DFT results

CdMnTe₂ in Cmmm, no. 65; PW91; net magnetic moment μ 0.00 μ_B/atom
SnMo₂VS₈ in P6̄m2, no. 187; PBE+D3(BJ); net magnetic moment μ 0.07 μ_B/atom
CaMnSi in P4/nmm, no. 129; DFT (PBE); net magnetic moment μ 0.61 μ_B/atom
Hf4CrN5 in I4/m, -3% biaxial strain in the (001) plane, other dimensions held; DFT (PBE); net magnetic moment μ 0.22 μ_B/atom
MnFe₂Ni₃ in Pmma, no. 51, -1.5% axial strain in the [001] direction; DFT (PBE); net magnetic moment μ 1.73 μ_B/atom
Cr3SnP in P-421m; DFT (PBEsol) (remark: doubtful); net magnetic moment μ 0.17 μ_B/atom
MnCoNi6 in R-3m; DFT (PBEsol); net magnetic moment μ 1.01 μ_B/atom
ScSbNi₂O₆ in R3, no. 146; DFT (r2SCAN); net magnetic moment μ 0.00 μ_B/atom
Sr₂TiMnO₆ in P4/mmm, no. 123, -1% axial strain in the [100] direction; DFT (PBEsol) (remark: not the ground state); net magnetic moment μ 0.30 μ_B/atom
Ba₂ZrRuO₆ in Cmmm, no. 65, at the lattice parameters of Ba₂TiRuO₆; DFT (r2SCAN) (remark: doubtful); net magnetic moment μ 0.20 μ_B/atom
CoNi₂Cu₃ in Cm, no. 8; DFT (PBEsol); net magnetic moment μ 0.39 μ_B/atom
CaRhCrO₄ in P2₁2₁2₁, no. 19; PBE+U; net magnetic moment μ 0.00 μ_B/atom
VMoN₂ in R3̄m, no. 166, at the lattice parameters of ZrMoN₂; optB88-vdW; net magnetic moment μ 0.36 μ_B/atom
Co₂AgPd in P2/m, no. 10, FM; DFT (PBEsol); net magnetic moment μ 0.93 μ_B/atom
Nb₈Mn₂Cu₅ in P4₂/mnm, no. 136; DFT (PBE); net magnetic moment μ 0.00 μ_B/atom
PbCd₂V₂O₈ in R3̄m, no. 166; PBE+U; net magnetic moment μ 0.00 μ_B/atom
EuMg2Bi2 in P-3m1, +1.6% biaxial strain in the (0001) plane; DFT-LDA; net magnetic moment μ 1.40 μ_B/atom [measured: unstrained EuMg2Bi2 (trigonal CaAl2Si2-type, P-3m1): saturation moment per atom 1.36 μB (single crystal, 2 K, SQUID magnetometry)]
Na₂ZnCrF₇ in Imma, no. 74; PBE+U; net magnetic moment μ 0.27 μ_B/atom
MnCrGa₂ in Fm3̄m, no. 225; DFT-LDA; net magnetic moment μ 1.01 μ_B/atom
MnCoPtNi in Pmmm, no. 47; DFT (PBEsol); net magnetic moment μ 1.05 μ_B/atom
La₄Mn₃FeSi₄ in Pmm2, no. 25, (001) plane strained biaxially by -3%; LAK (remark: doubtful); net magnetic moment μ 0.54 μ_B/atom
MnCoW₂O₈ in P2, no. 3, -2.25% strain along the [001] axis, no transverse cell relaxation; DFT (PBEsol); net magnetic moment μ 0.63 μ_B/atom
LaGdO₂Se in P3m1, no. 156, at the lattice parameters of LaGdO₂S; hybrid DFT (HSE06); net magnetic moment μ 1.40 μ_B/atom
Sr₂MoVO₆ in Fmm2, no. 42; DFT (r2SCAN); net magnetic moment μ 0.03 μ_B/atom